Calculated properties

## In2AlSe3 (P1)
DFT (LDA) results
theoretical smallest direct gap: 0.780 eV

## ScBiCu2Se4 (I-42m)
vdW-DF3-opt2 results
hole mass (harmonic mean over directions): 0.608 m_e

## AgCuNiO2 (Pnma)
PBE+U results
largest spin moment on one atom: 1.390 μB

## SnFeAg2S4 (Fmm2)
DFT-PBEsol results
volume: 22 Å³/atom
lab value: SnFeAg2S4 (I-42m): volume = 22.57 Å³/atom (diffraction)

## TaSc2C2 (C2/c)
r2SCAN+SOC results
volume: 15 Å³/atom

## Se (C2/c)
SOGGA results
mean electron effective mass: 0.23 m_e

## A15 PtV3, at a pressure of 1.5 GPa
hybrid DFT (HSE06) results
density of states within about 0.2 eV of the Fermi level: 0.884 states/eV per atom

## ordered LiLuPdSi0.5Ge0.5 (R3m)
DFT (LDA) results
hole mass (harmonic mean over directions): 0.236 m_e

## ordered W0.5Mo0.5S1.5Se0.5, isolated sheet, uniaxial ΔL/L_0 = +1% along the in-plane direction orthogonal to a shortest lattice vector
DFT-PBEsol results
remark: doubtful
ionization energy: 5.9 eV

## AlZn3La (I4mm), at a pressure of 8 GPa
DFT-PBEsol results
volume: 18 Å³/atom

## Au6Ni (R-3m)
DFT (LDA) results
density of states within about 0.2 eV of the Fermi level: 0.418 states/eV per atom

## Nb3Ta2W3 (Immm)
PET-MAD-S 1.6 (machine-learned potential) results
lowest optical phonon at the zone centre (negative if imaginary): 68.39 cm⁻¹

## ordered Al0.6Ga0.4P0.4As0.6 (Cm)
B1WC results
theoretical band gap: 2.2 eV

## MoTiW2Te8 (P3m1)
rev-vdW-DF2 results
formation energy: -0.2 eV/atom

## AlAu2Zr (P6_3/mmc), (0001) biaxial strain, ε = -2.4%
DFT-PBEsol results
density of states within about 0.2 eV of the Fermi level: 0.554 states/eV per atom
energy relative to the unstrained cell: 17.86 meV/atom
mean in-plane stress, positive in tension: -6.425 GPa

## Mg3Zn2CdSe3Te3 (Cm)
DFT-PBEsol results
volume: 28 Å³/atom